First-principles data

We ran DFT (r2SCAN) on MgZnSe2 [P3m1] (+1% uniaxial strain along [1-100]) and found that its energy relative to the unstrained cell is 0.467 meV/atom and its uniaxial stress, positive in tension is 0.614 GPa.

We ran PET-OMAD-S (machine-learned potential) on Sc7GaN8 [Cmmm] and found that its lowest optical phonon at the zone centre (negative if imaginary) is 94.62 cm⁻¹.

We ran DFT-PBEsol on Mn2SmSi2 [I4/mmm] and found that its density is 6.713 g/cm³, its mean distance to the nearest neighbour is 2.480 Å, its lattice constant a is 3.881 Å, its lattice constant c is 10.39 Å and its mean distance from the Sm site to its 16 nearest neighbours is 3.137 Å. When Mn2SmSi2 (I4/mmm) is measured, a = 3.973, c = 10.503 Å (tetragonal ThCr2Si2-type, 300 K, powder XRD).

When WMoTeSe3 [P1] (+1% uniaxial strain along [001]) is calculated with r²SCAN+rVV10, the lattice constant a is 3.353 Å, the lattice constant b is 5.871 Å, the lattice constant c is 13.88 Å, the density is 8.070 g/cm³, the mean distance to the nearest neighbour is 2.564 Å and the shortest distance from Se to its first shell of neighbours is 2.533 Å.

We ran DFT (LDA) on Mo2W2S7Se [Pm] (-0.5% isotropic strain within the (001) plane) and found that its calculated smallest direct gap is 1.366 eV.

We ran DFT-PBE on AuSbS2 [C2/m] (remark: doubtful) and found that its mean Fermi velocity is 7.899 10⁵ m/s.

We ran DFT-PBEsol on CuPt-ordered Ga2AsSb [R3m] and found that its volume is 26 Å³/atom.

When MgZnO2 [P-6m2] (+0.8% uniaxial strain along [0001]) is calculated with revPBE+D3(BJ), the energy relative to the unstrained cell is 0.431 meV/atom and the uniaxial stress, positive in tension is 1.570 GPa.

We ran DFT (LDA) on In6P5As [C222] and found that its electron effective mass is 0.03 m_e.

We ran HSEsol on δ-TaN [Fm-3m] and found that its calculated band gap is 0.0 eV. Experimentally, TaN (Fm-3m) has a band gap of 0 eV (NaCl type, a metal, no gap).

When PbSbO3 [Pm-3m] is calculated with DFT-PBE, the density of states within about 0.2 eV of the Fermi level is 0.146 states/eV per atom.

We ran AM05 on TaScO4 [P2_1/c] and found that its calculated smallest direct gap is 2.617 eV.

When Mo2W3N5 [Amm2] is calculated with WC, the density of states within about 0.2 eV of the Fermi level is 0.510 states/eV per atom.

We ran DFT-PBE on Ti2SrBaO6 [Fm-3m] (+1.5% isotropic strain within the (001) plane) and found that its volume is 13 Å³/atom.

When Se [P3_121] (+3% isotropic strain within the (0001) plane) is calculated with PBEsol+D3(BJ), the electron effective mass is 0.08 m_e.

We ran PBE+D3(BJ) on WTaS2Te2 [Pm] and found that its mean distance from the Ta site to its 3 nearest neighbours is 2.438 Å.

We ran PBE+D3(BJ) on CuLa2S4 [I4/mmm] and found that its formation energy is -1.7 eV/atom.

When Al2SbBr [P-6m2] is calculated with DFT (LDA), the formation energy is -0.1 eV/atom.

We ran PBE+D3(BJ) on ZrSe2 [P-3m1] and found that its elastic constant C44 is 15.18 GPa and its Poisson's ratio (Hill average) is 0.204.

We ran rVV10 on SnVTe4 [P3m1] and found that its density of states within about 0.2 eV of the Fermi level is 0.760 states/eV per atom, its spin polarisation near the Fermi level is 51.79 % and its largest spin moment on one atom is 1.613 μB.

We ran DFT-PBEsol on rock-salt TiN (remark: without LO-TO splitting) and found that its highest zone-center phonon is 534 cm-1.

When LaYAl2O6 [P4/mmm] (-1.6% uniaxial strain along [001]) is calculated with SevenNet-l3i5 (machine-learned potential), the energy relative to the unstrained cell is 2.049 meV/atom and the uniaxial stress, positive in tension is -3.809 GPa.

We ran PET-OMat-S (machine-learned potential) on WPbBa2O6 [I4/m] (remark: without LO-TO splitting) and found that its highest zone-center phonon is 757 cm-1.

We ran DFT-PBEsol on In3Ga2ScN6 [C2/m] ([001] axis strained by +3%, remaining dimensions unchanged) and found that its electron effective mass is 0.12 m_e.

When LiNb [Pmma] is calculated with DFT-PBEsol, the density of states within about 0.2 eV of the Fermi level is 0.840 states/eV per atom and the mean Fermi velocity is 3.874 10⁵ m/s.

We ran MACE-MPA-0 (machine-learned potential) on Sn2Ba2Se3Te3 [P-6m2] and found that its volume is 33 Å³/atom.

We ran DFT (r2SCAN) on Ba2HfRuO6 [Fm-3m] (+1.5% uniaxial strain along [001]) and found that its density of states within about 0.2 eV of the Fermi level is 0.289 states/eV per atom, its spin polarisation near the Fermi level is -100 %, its largest spin moment on one atom is 1.431 μB, its energy relative to the unstrained cell is 2.626 meV/atom and its uniaxial stress, positive in tension is 4.125 GPa.

We ran DFT (LDA) on Cu3ZnMg2 [R-3m] and found that its density of states within about 0.2 eV of the Fermi level is 0.371 states/eV per atom.

When NiPdGeSi [Pmn2_1] (+3% isotropic strain within the (001) plane) is calculated with TPSS, the calculated band gap is 0.0 eV.

We ran PBE0 on Cd2SSe [P3m1] (-2.4% isotropic strain within the (0001) plane) and found that its calculated smallest direct gap is 2.035 eV.

We ran AM05 on CoNiCu [C2] (-4.5% biaxial strain in the (010) plane) and found that its density of states within about 0.2 eV of the Fermi level is 1.143 states/eV per atom, its spin polarisation near the Fermi level is -71.80 %, its largest spin moment on one atom is 1.509 μB, its energy relative to the unstrained cell is 60.72 meV/atom and its mean in-plane stress, positive in tension is -20.23 GPa.

We ran DFT-PBE on HgCd2S2Se [P3m1] (+1.6% isotropic strain within the (0001) plane) (remark: without LO-TO splitting) and found that its highest zone-center phonon is 263 cm-1.